Computed values

trigonal magnesium beryllium phosphide (MgBe₂P₂) in P3̄m1 / HSE06 / atomic volume: 14 A^3/atom
orthorhombic Cd₃MgSeTe₃ in Pmm2 / PBEsol / atomic volume: 32 A^3/atom
orthorhombic B₂PN in Amm2 / rVV10 / atomic volume: 13 A^3/atom
hexagonal vanadium cobalt germanide (VCoGe) in P6₃/mmc, -2.4% equibiaxial strain in (0001) / LDA / atomic volume: 11 A^3/atom
monoclinic Pt₂Cu₂AsPS₄ in Cm, pressurized to 8 GPa / HISS+SOC / atomic volume: 16 A^3/atom
GaAlN2 in R3m, at 2 GPa / N12 / atomic volume: 11 A^3/atom
orthorhombic cesium potassium gold fluoride (CsKAu₂F₈) in Imm2 / HISS+SOC / atomic volume: 18 A^3/atom
orthorhombic Ta₃Ir₂NiZnAl₂ in Amm2 / vdW-DF-cx / atomic volume: 15 A^3/atom
trigonal Mg₂H₂O₃ in P3̄m1, under uniaxial strain of -3% in the [112̄0] direction / r2SCAN+D3(BJ)-ATM / atomic volume: 8 A^3/atom
orthorhombic yttrium scandium aluminum nitride (YSc₂AlN₄) in Pmmm / r2SCAN+SOC / atomic volume: 11 A^3/atom
LaRh2SiAs in I4mm / r²SCAN / atomic volume: 18 A^3/atom
tetragonal W-Ni-Zn compound WNi₆Zn in P4/mmm / LDA / atomic volume: 11 A^3/atom
orthorhombic GaAlAsSb in Pmm2, -2.4% equibiaxial strain in (001) / r²SCAN / atomic volume: 25 A^3/atom
hexagonal nickel boride (NiB) in P6₃/mmc / PBEsol / atomic volume: 8 A^3/atom [experiment: NiB (Cmcm): volume 8.02 Å³/atom (diffraction)]
TiIr in Cmmm, +0.75% biaxial strain in the (001) plane / optB86b-vdW / atomic volume: 15 A^3/atom [experiment: unstrained TiIr (P4/mmm): volume 15.21 Å³/atom (diffraction)]
tetragonal Sc-Ru-Ir compound Sc₂RuIr in P4/mmm / HSE06 / atomic volume: 16 A^3/atom
trigonal NbPt₂S₃Se₃ in P3m1 / rVV10 / atomic volume: 21 A^3/atom
ZnS in P3m1 / r²SCAN / atomic volume: 20 A^3/atom [experiment: ZnS (4-layer polytype, P63mc): volume 19.81 Å³/atom (diffraction)]
SrMgTe2 in R-3m / r²SCAN / atomic volume: 32 A^3/atom
triclinic Nb-W compound Nb₄W in P1̄ / r²SCAN / atomic volume: 18 A^3/atom
cubic Nb-Co-Cu compound NbCo₂Cu in Fm3̄m, +0.75% equibiaxial strain in (001) / PET-OMAD-S (machine-learned potential) / atomic volume: 12 A^3/atom
orthorhombic gallium tantalum oxide (GaTaO₄) in Cmmm / LDA / atomic volume: 11 A^3/atom
MgAg2GeSe4 in I-42m / LDA / atomic volume: 25 A^3/atom
trigonal SnSiGe₂ in P3m1, pressurized to 4.5 GPa / PBEsol / atomic volume: 23 A^3/atom